Simulation summary

crystal  space group  case  theory  result  experiment
Fe$_{3}$Co$_{2}$Ni  Cmmm  -  PBE  electronic density of states near the Fermi level (within about 0.4 eV) 0.951 states/eV per atom; spin polarization P close to the Fermi level -67.32 %; maximum atom-resolved spin moment 2.739 μ_B  -
Pt$_{3}$PdSi$_{4}$  Pm  -  optB88-vdW  electronic density of states near the Fermi level (within about 0.4 eV) 0.258 states/eV per atom  -
CoNiSi$_{2}$  Pmn2$_{1}$  Sb replacing Si (site 2 of 2), -1.5% biaxial strain in the (100) plane (indexed on the ordered cell), 6.25% Sb doping  PBEsol  electronic density of states near the Fermi level (within about 0.4 eV) 0.314 states/eV per atom  -
L21 Co$_{2}$MnGa  -  neutral vacancy on the Co sublattice, 32-atom supercell  r²SCAN  electronic density of states near the Fermi level (within about 0.4 eV) 0.727 states/eV per atom; spin polarization P close to the Fermi level 4.16 %; total magnetization of the cell 36.02 μ_B; maximum atom-resolved spin moment 3.147 μ_B  -
BaTa$_{3}$O$_{6}$  Cm  neutral Ta interstitial, 30-atom supercell  r²SCAN  electronic density of states near the Fermi level (within about 0.4 eV) 0.271 states/eV per atom  -
honeycomb Na$_{2}$IrO$_{3}$  -  -  PBEsol  electronic density of states near the Fermi level (within about 0.4 eV) 0.480 states/eV per atom; spin polarization P close to the Fermi level -38.33 %; maximum atom-resolved spin moment 0.438 μ_B  ordered moment 0.22 μB (single crystal, for Ir, single-crystal neutron diffraction)
TaMoPt$_{4}$Si$_{6}$  Pm  Ga replacing Si (site 3 of 6), substitution level 1/12  PBE  electronic density of states near the Fermi level (within about 0.4 eV) 0.264 states/eV per atom  -
ThCoSi3  I4mm  -  r2SCAN+SOC  electronic density of states near the Fermi level (within about 0.4 eV) 0.325 states/eV per atom  -
IrRh$_{2}$  P-3m1  Ag replacing Ir, -1.6% (0001) biaxial strain ({111} of the parent cubic lattice), 11.1% Ag-doped  BLYP  electronic density of states near the Fermi level (within about 0.4 eV) 1.298 states/eV per atom  -
Li$_{2}$Mg$_{4}$PtNi  R-3m  neutral vacancy on the Li sublattice, 32-atom supercell  PBE  electronic density of states near the Fermi level (within about 0.4 eV) 0.417 states/eV per atom  -
AgPb  Pm-3m  -  PBE  electronic density of states near the Fermi level (within about 0.4 eV) 0.387 states/eV per atom  -
GeSiCSn  R3m  neutral Ge interstitial, 28-atom supercell  PBEsol  electronic density of states near the Fermi level (within about 0.4 eV) 0.126 states/eV per atom  -